Calculations on Cr3Si-type trimolybdenum silicide (+3% (001) biaxial strain) with PBEsol yield an average volume per atom of 15.0 A^3/atom. As measured, unstrained Mo3Si (Pm-3n) has a volume of 14.64 Å³/atom (diffraction). With r2SCAN+D4+SOC, we obtain for orthorhombic copper(I) telluride (space group Cmcm, #63) (+1% (010) biaxial strain) an average volume per atom of 19.7 A^3/atom. With SOGGA, we obtain for monoclinic Ti₂CdI₄ (space group C2/m, #12) an average volume per atom of 31.2 A^3/atom. Calculations on orthorhombic Hf₂ZrPd₄Ge₂Si₂ (space group Immm, #71) with HSE06 yield an average volume per atom of 16.3 A^3/atom. Calculations on tetragonal V₅Ru₂Fe (space group I4/mmm, #139) (uniaxial strain ε = +2% along [001]) with PBEsol yield an average volume per atom of 12.6 A^3/atom. With r²SCAN, we obtain for monoclinic In₃Ga₃AsP₅ (space group Pm, #6) an average volume per atom of 24.5 A^3/atom. With r2SCAN+D3(BJ), we obtain for HfTaSnTe6 (space group P3m1) an average volume per atom of 30.2 A^3/atom. Calculations on orthorhombic Ga₄AlInN₆ (space group Cmmm, #65) (uniaxial strain ε = +0.8% along [001]) with HSE06 yield an average volume per atom of 9.8 A^3/atom. With PET-OMat-S+D3(BJ) (machine-learned potential), we obtain for monoclinic In₄PbGe₃Te₄ (space group Pm, #6) (+1.5% (001) biaxial strain) an average volume per atom of 33.4 A^3/atom. With PBEsol, we obtain for tetragonal Pd₇Al (space group I4/mmm, #139) an average volume per atom of 14.4 A^3/atom. With r²SCAN, we obtain for Zr2NbB4 (space group Immm) an average volume per atom of 11.6 A^3/atom. Calculations on trigonal HgSiSe (space group P3m1, #156) (pressure: 3 GPa) with r²SCAN yield an average volume per atom of 21.5 A^3/atom. Calculations on antiperovskite Ca3SnO (space group Pm-3m) (+0.75% biaxial strain in the (110) plane) with WC yield an average volume per atom of 22.2 A^3/atom. In the lab, unstrained Ca3SnO (Pm-3m) shows a volume of 22.59 Å³/atom (diffraction). Calculations on Pb2HfSnO6 (space group P4/mmm) with MACE-MPA-0 (machine-learned potential) yield an average volume per atom of 14.1 A^3/atom. Calculations on trigonal V₂RuNi₂Si₄ (space group P3m1, #156) with LDA yield an average volume per atom of 13.7 A^3/atom. With HISS, we obtain for orthorhombic ZrRhGa (space group Pnma, #62) an average volume per atom of 16.8 A^3/atom. Calculations on rhombohedral ZnAl₄As₄S (space group R3m, #160) (-2.4% (0001) biaxial strain) with MACE-MPA-0+D3(BJ) (machine-learned potential) yield an average volume per atom of 21.5 A^3/atom. With PBEsol, we obtain for orthorhombic Cu₃In₂Bi (space group Amm2, #38) an average volume per atom of 19.0 A^3/atom. With r²SCAN, we obtain for monoclinic ZnInGeAs₃ (space group Cm, #8) (+1.5% (001) biaxial strain) an average volume per atom of 24.9 A^3/atom. With MACE-MPA-0 (machine-learned potential), we obtain for orthorhombic HgZnSn₂Sb₄ (space group Aem2, #39) an average volume per atom of 34.1 A^3/atom. Calculations on cubic Nb₄Ti₄Ru₄Al₃Ga (space group P-43m, #215) with PET-OMat-S (machine-learned potential) yield an average volume per atom of 15.8 A^3/atom. With r²SCAN, we obtain for Ag5Pd5Sn2 (space group Pmmm) (Pmmm order with 33% unlike pairs) an average volume per atom of 17.0 A^3/atom. With SCAN+rVV10, we obtain for cubic HfRuFeGe (space group F-43m, #216) an average volume per atom of 13.8 A^3/atom. With PBEsol, we obtain for CdHfF6 (space group P4/mmm) (-2.25% biaxial strain in the (001) plane) an average volume per atom of 18.9 A^3/atom.